Simulation summary

Calculations on monoclinic Ga4NP2As (Cm) (+1.5% axial strain in the [001] direction) with r2SCAN meta-GGA yield a unit-cell parameter a of 12.28 Å, a b lattice parameter of 3.718 Å, a unit-cell edge length c of 6.564 Å, a calculated density of 4.842 g/cm^3, a mean nearest-neighbour distance of 2.183 Å and a shortest bond length from N to its first coordination sphere of 1.978 Å. Calculations on monoclinic C6H6N2O4Se (Cc) with rVV10 yield a compression modulus of 18 GPa. Calculations on monoclinic Cu2HgSiSeS2Te (Cm) (+1% axial strain in the [001] direction) with HSE06 hybrid DFT yield a calculated band gap of 1.2 eV. Calculations on orthorhombic Ag2SnPbTe4 (silver tin lead telluride) (Fmm2) (at the lattice parameters of Ag2SnGeTe4) with vdW-DF2 yield a density of electronic states g(E) within roughly 0.2 eV on either side of the Fermi level of 0.197 states/eV per atom. With PET-OMat-S (machine-learned potential), we obtain for Ba5Mg (P4/mmm) a Debye temperature from elastic constants of 112.6 K. With LDA (VWN), we obtain for VPt3 (Pm-3m) (+2% biaxial strain in the (001) plane) a net magnetic moment μ of 0.3 Bohr magnetons per atom. As measured, unstrained VPt3 (Pm-3m) has a saturation moment per atom of 0.025 μB (4.2 K, high-field magnetization to 150 kOe). With SCAN+rVV10, we obtain for tetragonal Co-Fe-Ni compound CoFe3Ni4 (P4/mmm) (remark: doubtful: it includes the strain energy of another functional's geometry) an E_form of -0.1 eV/atom. With vdW-DF3-opt1, we obtain for RuBi2 (C2/m) a V/N of 25 Å³/atom. With r2SCAN meta-GGA, we obtain for FeSi2 (Fm-3m) a unit-cell parameter a of 5.344 Å, a calculated density of 4.874 g/cm^3 and a mean nearest-neighbour distance of 2.314 Å. Measurements on it find a = 5.43 Å (γ, cubic CaF2 type, metastable phase). Measurements on FeSi2 (β, Cmce) find a density of 4.93 g/cm³ (300 K). Calculations on rhombohedral ScH3 (scandium hydride) (R-3c) (under 10 GPa) with AM05 yield a density of electronic states g(E) within roughly 0.2 eV on either side of the Fermi level of 0.089 states/eV per atom. With r2SCAN meta-GGA, we obtain for tetragonal Ti2CrIr2NiIn2 (P-4m2) (remark: doubtful) a net magnetic moment μ of 0.2 Bohr magnetons per atom. With r2SCAN meta-GGA, we obtain for Ca2MgHgAs4 (I-4m2) a unit-cell parameter a of 4.084 Å, a unit-cell edge length c of 21.77 Å, a calculated density of 5.533 g/cm^3 and a mean nearest-neighbour distance of 2.855 Å. Calculations on cubic Pt-Co-Al compound PtCo3Al4 (Im-3m) with r2SCAN meta-GGA yield an E_form of -0.7 eV/atom. With DFT-LDA, we obtain for monoclinic Co-Cu-Pt compound Co2Cu3Pt3 (Pm) a density of electronic states g(E) within roughly 0.2 eV on either side of the Fermi level of 0.949 states/eV per atom, a spin polarization near the Fermi level of -55.01 % and a max. atomic spin moment ms of 1.743 μB. Calculations on orthorhombic CrSi2 (chromium silicide) (Fddd) with mBJ yield a photon energy at which the absorption coefficient reaches 10 μm⁻¹ of 0.915 eV, a reflectance at 589 nm of 50.07 %, a real part of the complex refractive index at 589 nm of 4.342, a k (589 nm) of 2.499, a real part of the complex refractive index at 193 nm of 2.346 and a k (193 nm) of 3.942. As measured, CrSi2 (P6222) has a refractive index of 2.458 (at 400 nm, polycrystalline film). With PBEsol+DMFT, we obtain for rhombohedral HfTi2Cr2N5 (hafnium titanium chromium nitride) (R3m) (under biaxial strain of -3.6% in the (10-10) plane) a maximum dynamically screened moment of a d shell in the paramagnetic state of 2.005 μB and an instantaneous d-shell moment (maximum over sites) of 2.505 μB. Calculations on orthorhombic Sc-Hf-Co compound Sc3HfCo4 (Pmmm) (under biaxial strain of +1.5% in the (001) plane) with MACE-MPA-0 (machine-learned potential) yield a V/N of 16 Å³/atom. With DFT (PBEsol), we obtain for tetragonal Ir8Li3HgGe4 (iridium lithium mercury germanide) (I4/mmm) (remark: without LO-TO splitting) a highest phonon wavenumber at q = 0 (without LO–TO splitting) of 447 cm⁻¹. Calculations on trigonal Sr5PbS6 (strontium lead sulfide) (P-31m) with PET-MAD-S 1.6 (machine-learned potential) yield an E_form of -2.1 eV/atom. With AM05, we obtain for InNi3Sn3 (Cm) (remark: doubtful: it includes the strain energy of another functional's geometry) an E_form of -0.3 eV/atom. With r2SCAN meta-GGA, we obtain for tetragonal VO2 (vanadium oxide) (I41/amd) a calculated density of 4.245 g/cm^3, a mean nearest-neighbour distance of 1.898 Å, a unit-cell parameter a of 3.776 Å, a unit-cell edge length c of 9.102 Å and a minimum nearest-neighbour distance for V of 1.898 Å. Experimentally, VO2 (P21/c) has a density of 4.68 g/cm³. With HSE03, we obtain for Ti4PdPtNi2Si4 (Pm) a calculated minimum vertical band gap of 0.965 eV. Calculations on triclinic W-Rh-Co-Al compound W2Rh2CoAl5 (P-1) (P-1-ordered) with r2SCAN+rVV10 (remark: doubtful: it includes the strain energy of another functional's geometry) yield a relative energy E_rel (reference: C2/m ordering) of 0.510 meV/atom. With DFT (PBEsol), we obtain for tetragonal MgTe (magnesium telluride) (P42/mnm) (+1% axial strain in the [100] direction) a photon energy at which the absorption coefficient reaches 10 μm⁻¹ of 3.309 eV, a reflectance at 589 nm of 21.02 %, a real part of the complex refractive index at 589 nm of 2.694, a k (589 nm) of 0.000, a real part of the complex refractive index at 193 nm of 1.421 and a k (193 nm) of 2.334.